ordered In₀.₂₅Al₀.₅Ga₀.₂₅As₀.₂₅Sb₀.₇₅ (space group Pm)
functional: PBEsol
V/N: 28.6 Å3/atom

V₂CuPd₅ (space group I4/mmm)
functional: SevenNet-0 (machine-learned potential)
V/N: 14.5 Å3/atom

In₆ZnGeN₈ (space group P4̄2m)
functional: PET-OMAD-S (machine-learned potential)
V/N: 14.5 Å3/atom

Ga₃AlN₃P (space group P3m1)
functional: r2SCAN
V/N: 13.2 Å3/atom

Ge₂As₂Te₅ (space group P3̄m1), -2.25% uniaxial strain along [11-20]
functional: vdW-DF2
V/N: 32.8 Å3/atom

VMoAs₂ (space group P3̄m1)
functional: HSE06
V/N: 15.1 Å3/atom

Ca₃AlGa₂Si₂NbO₁₄ (space group C2), +1% uniaxial strain along [100]
functional: PBEsol
V/N: 12.1 Å3/atom

ScIr₂In (space group P4/mmm)
functional: LDA
V/N: 15.9 Å3/atom

Hf₃Se₂ (space group I4/mmm), +1% uniaxial strain along [110]
functional: HSE06+D3(BJ)
V/N: 19.8 Å3/atom

PbMgSnSe3 (space group Imm2)
functional: r2SCAN
V/N: 26.1 Å3/atom

Cs₃AuC₄N₄ (space group R3c)
functional: HSE06
V/N: 26.6 Å3/atom

InGa3P2As2 (space group P3m1)
functional: LDA
V/N: 22.0 Å3/atom

ordered Cs₀.₅Na₀.₅MgP (space group P4mm)
functional: PBEsol
V/N: 26.4 Å3/atom

silver aluminum selenide (AgAlSe₂) (space group R3̄m)
functional: PET-OMat-S+D3(BJ) (machine-learned potential)
V/N: 22.7 Å3/atom
measured: AgAlSe2 (I-42d): volume 23.83 Å³/atom (diffraction)

Cd₃SeTe₂ (space group P3̄m1)
functional: HSE06
V/N: 26.3 Å3/atom

ordered PbS₀.₂₅Se₀.₅Te₀.₂₅ (space group P4/mmm)
functional: PBEsol
V/N: 29.1 Å3/atom

LaLi₅F₈ (space group I4̄m2)
functional: PBEsol
V/N: 10.9 Å3/atom

Sr2CAs2ClBr (space group Cm), -1% uniaxial strain along [010]
functional: r2SCAN
V/N: 29.6 Å3/atom

TaTi₃V₂Cu₂ (space group Pmm2)
functional: BEEF-vdW
V/N: 15.0 Å3/atom

Ba₄PdPt₃Te₄ (space group C2)
functional: SevenNet-l3i5 (machine-learned potential)
V/N: 30.2 Å3/atom

Al5As4Sb (space group I-4), +1.6% uniaxial strain along [001]
functional: PET-MAD-S 1.6 (machine-learned potential)
V/N: 24.3 Å3/atom

KRb₃Br₃ClF₄ (space group Amm2)
functional: SevenNet-l3i5 (machine-learned potential)
V/N: 27.7 Å3/atom

NiGaAl (space group F4̄3m)
functional: r2SCAN
V/N: 14.8 Å3/atom

ordered Rb₀.₈Na₀.₂H (space group R3̄m)
functional: r2SCAN-L
V/N: 23.4 Å3/atom

aluminum sulfide (Al₂S₃) (space group R3̄)
functional: LDA
V/N: 17.1 Å3/atom

Fe₅Co (space group P6̄2m)
functional: r2SCAN
V/N: 9.9 Å3/atom

FePt₂Hg (space group P4/mmm)
functional: HSE06
V/N: 16.0 Å3/atom

Si2GeSn (space group P3m1)
functional: PET-OMat-S (machine-learned potential)
V/N: 24.7 Å3/atom

Y₂In₂GaN₅ (space group R3̄m), -0.75% biaxial strain in the (10-10) plane
functional: r2SCAN
V/N: 12.7 Å3/atom

VWAl (space group I4mm)
functional: LDA
V/N: 14.3 Å3/atom

TiGe₂O₆ (space group P3̄1m)
functional: PBEsol
V/N: 9.6 Å3/atom

NiPdAg2O4 (space group P2/m)
functional: PBEsol
V/N: 12.4 Å3/atom